formula	symmetry	system	functional	remark	calculated direct gap Eg,dir [eV]	expt.
BGaK₂O₄	F-43m, cubic	-	DFT (PBEsol)	-	3.390	-
Al2NP	R3m	-	PBE0	-	0.908	-
ilmenite-type GeMgO₃	R-3, rhombohedral	under 2.5 GPa	HSE06@PBE	-	6.078	GeMgO3 (Pbca) at ambient pressure: optical gap = 5.68 eV (polycrystal, 295 K, diffuse reflectance)
Pb2SSe	P3m1	-	HSE06 hybrid DFT	-	1.852	PbS0.5Se0.5 (alloy, Fm-3m): band gap = 0.33 eV (300 K)
YScN2	P4/mmm	-0.8% uniaxial strain along [110]	PBE0	doubtful: the step to a band edge, which was taken from another method's bands, may not hold here	1.700	-
GaO₄V	Cmmm, orthorhombic	-	DFT (PBE)	-	0.397	-
ordered Ba₀.₅Sr₀.₅ZrO₃	P4/mmm, tetragonal	-	PBE0@PBE	-	6.096	-
CaMgPBr	R3m	-	RPBE	-	2.228	-